Simulation summary

compound; symmetry; system; lab value; method; remark; result
ZrTi2C3; P-3m1; -; -; DFT (r2SCAN); -; "a-axis length 3.162 angstrom; lattice constant c 7.712 angstrom"
Ga2AlPAs2; I-4m2; neutral As-on-P antisite, 30-atom cell, from the pure elements; -; DFT (PBEsol); -; defect formation energy 0.14 eV
Al2 N1 P1; R-3m; carbon-for-nitrogen substitution (CN), 14.3% C doping; -; DFT (PBE); -; density of electronic states g(E) within roughly 0.4 eV on either side of the Fermi level 0.178 states/eV per atom
Hf1 S1 Se3 Sn1; P3m1; neutral interstitial oxygen atom (Oᵢ), supercell size: 24 atoms, reference: pure elements; -; DFT-LDA; doubtful: it includes the strain energy of another functional's geometry; defect formation energy -2.09 eV
(010) Co1 Fe3 Ni1 Pt1 surface; Amm2; thickness t = 7.4 Å; -; DFT (r2SCAN); -; "density of electronic states g(E) within roughly 0.2 eV on either side of the Fermi level 0.858 states/eV per atom; spin polarization around the Fermi energy -65.99 %; maximum site-projected spin moment 3.256 Bohr magnetons"
(0001) ordered Zr₀.₂₅Ti₀.₇₅ surface; P6₃/mmc; thickness t = 7.0 Å; -; DFT (PBEsol); -; surface energy per unit area 2.03 J m-2
Cr1 Na1 Se2; R-3m; -; ordered moment 2.3 μB (for Cr, neutron diffraction); PBEsol+U; -; maximum site-projected spin moment 3.149 Bohr magnetons
(11-20) C2 Si1 Ti1 surface; P3m1; thickness t = 6.5 Å; -; DFT (PBE); -; conduction band minimum below the vacuum level 3.39 eV
S4 Se2 Sn3 Te2 Ti1; C2/m; -; -; DFT (r2SCAN); -; "density of electronic states g(E) within roughly 0.4 eV on either side of the Fermi level 0.241 states/eV per atom; mixing enthalpy with respect to C2/m TiSn₃S₄Te₄ and C2/m TiSn₃S₄Se₄ -1.371 meV per atom"
(001) N1 Zr2 surface; P4₂/mnm; thickness t = 6.6 Å; -; rev-vdW-DF2; -; density of electronic states g(E) within roughly 0.2 eV on either side of the Fermi level 0.965 states/eV per atom
CuAu-I In₀.₅Al₀.₅As; -; germanium-for-aluminum substitution (GeAl), (001)-oriented, in-plane biaxial strain of +3%, 1 of 8 sites doped; -; DFT-LDA; doubtful: it includes the strain energy of another functional's geometry; substitution energy 1.55 eV
In1 N2 Y1; P4/mmm; -; -; DFT-LDA; -; density of electronic states g(E) within roughly 0.4 eV on either side of the Fermi level 0.065 states/eV per atom
Sn4Se5S3; -; sheet; -; RPBE+D3; doubtful; ionisation energy 6.15 eV
zinc-blende GaP; F-43m; (110) surface, 7.7 Å film; ionisation energy 6.01 eV ((110) face); DFT-LDA; -; ionisation energy 5.48 eV
(11-20) C1 Hf1 W1 surface; P3m1; thickness t = 6.2 Å; -; DFT (PBEsol); -; density of electronic states g(E) within roughly 0.2 eV on either side of the Fermi level 0.634 states/eV per atom
(11-20) Cu1 S2 Sc1 surface; P3m1; thickness t = 5.6 Å; -; DFT (PBE); -; conduction band minimum below the vacuum level 4.00 eV